Computed values

CdCoC2O6 (R-3) was studied in HSE06, where its computed energy separation between the highest filled and lowest empty states equals 4.342 eV and its maximum site-projected spin moment equals 2.712 Bohr magnetons.
Within PBEsol, a neutral Y interstitial in YCu6O8Cl (Fm-3m) (32-atom cell, from the pure elements) is found to have an E<sub>f</sub> of -4.98 eV.
Within MACE-MPA-0+D3(BJ) (machine-learned potential), monoclinic CuSbSTe (#12) is found to have a volume of 23.8 Å^3/atom.
Within LDA, Ba2Sr2Ir2O9 (P-3m1) is found to have a magnetization M of 0.24 Bohr magnetons per atom.
Neutral Hf on the Ti site (HfTi) (next to 1 Hf, 6 In and 5 Ti) in monoclinic Hf<sub>2</sub>Ti<sub>4</sub>In<sub>3</sub> (#12) (27-atom cell) was studied in r2SCAN, where its avg. 1NN radial relaxation around the defect (+ outward, − inward) equals 0.029 angstrom and its maximum displacement of a host atom from its unrelaxed position equals 0.060 angstrom.
orthorhombic ordered MgS<sub>0.6</sub>Te<sub>0.4</sub> (#71) was studied in PET-OMat-S (machine-learned potential), where its volume equals 21.3 Å^3/atom.
Within PET-OMAD-S (machine-learned potential), neutral Ge on the Si site (GeSi) in tetragonal Zr<sub>2</sub>Cu<sub>2</sub>GeSiP<sub>2</sub> (#115) (32-atom cell, from the pure elements) is found to have an E<sub>f</sub> of 0.11 eV.
The (110) facet of tetragonal HfZr<sub>4</sub>Ag (#123) (8.8 Å film) was studied in r²SCAN+rVV10, where its electronic density of states near the Fermi level (within about 0.2 eV) equals 1.457 states/eV per atom.
A neutral Ba self-interstitial (Ba<sub>i</sub>) in monoclinic Cs<sub>2</sub>BaSn<sub>2</sub>Te<sub>4</sub> (#12) (27-atom cell) was studied in sX-LDA, where its computed largest E<sub>g</sub> near the Fermi energy equals 0.916 eV and its computed energy separation between the highest filled and lowest empty states equals 0.916 eV.
Within PBEsol, the (010) surface of Au2GeBi2 (P-1) (12.0 Å film) is found to have a mean nearest-neighbour (NN) spacing of 2.707 angstrom, a slab thickness d between the centres of the outermost atoms of 10.45 angstrom and a smallest interatomic separation of 2.516 angstrom.
trigonal CaCu<sub>2</sub>As<sub>2</sub> (#164) was studied in HSE06 (remark: doubtful: it includes the strain energy of another functional's geometry), where its enthalpy of formation equals -0.44 eV per atom.
N at the O position (NO) in trigonal Sc<sub>9</sub>In<sub>3</sub>O<sub>2</sub> (#164) (1 in 4) was studied in PBEsol, where its energy of substitution equals 1.77 eV.
Within r²SCAN+D4, neutral Al on the As site (AlAs) (site 2 of 3) in tetragonal Al<sub>7</sub>P<sub>2</sub>As<sub>5</sub> (#119) (70-atom cell) is found to have a net magnetic moment of the simulation cell (spin only) of 2 Bohr magnetons and a maximum site-projected spin moment of 0.365 Bohr magnetons.
Within r2SCAN, the (001) facet of triclinic ordered Sr<sub>0.7</sub>Ca<sub>0.3</sub> (#2) (10.2 Å film) is found to have a surface energy of 0.48 J/m².
Within r²SCAN+SOC, hexagonal SrPt<sub>2</sub>Ge (#194) is found to have an electronic density of states near the Fermi level (within about 0.2 eV) of 0.454 states/eV per atom.
Within PBEsol, Cu at the Pb position (CuPb) (site 3 of 3) in monoclinic Pb<sub>3</sub>Sn<sub>2</sub>S<sub>4</sub>Se (#5) (1 in 15) is found to have an energy of substitution of 1.37 eV.
Within N12, Sc substituting for Ca in Ba2CaAl2P4 (P-1) (1 in 4) is found to have an energy of substitution of -0.28 eV.
Within rev-vdW-DF2, the (0001) facet of hexagonal RuRh<sub>3</sub> (#194) (4.3 Å film) (remark: doubtful) is found to have an electronic density of states near the Fermi level (within about 0.2 eV) of 1.948 states/eV per atom.
P at the C position (PC) (site 2 of 2) in monoclinic Hf<sub>5</sub>Ga<sub>2</sub>C<sub>3</sub> (#12) (1 in 9) was studied in r²SCAN+SOC (remark: doubtful: it includes the strain energy of another functional's geometry), where its energy of substitution equals 0.73 eV.
Within r²SCAN+SOC, the (001) surface of Rh5In6 (Immm) (13.6 Å film) is found to have a WF of 4.49 eV.
Within MS-B86bl, tetragonal Hf<sub>2</sub>NiSi<sub>2</sub> (#127) is found to have a volume of 15.5 Å^3/atom.
In the lab, SiP (Cmc21) shows a band gap of 1.71 eV. SiP (R-3m) was studied in GLLB-SC, where its computed bandgap energy equals 1.23 eV.
Within r2SCAN, Sn at the In position (SnIn) (site 2 of 2) in tetragonal ordered Y<sub>3</sub>In<sub>0.75</sub>Al<sub>0.25</sub> (#123) (1 in 6) is found to have an electronic density of states near the Fermi level (within about 0.4 eV) of 1.188 states/eV per atom.
Within WC, tetragonal GaAl<sub>2</sub>BN<sub>4</sub> (#82) is found to have a direction-averaged hole mass m<sub>h</sub> (harmonic mean) of 0.618 m_0.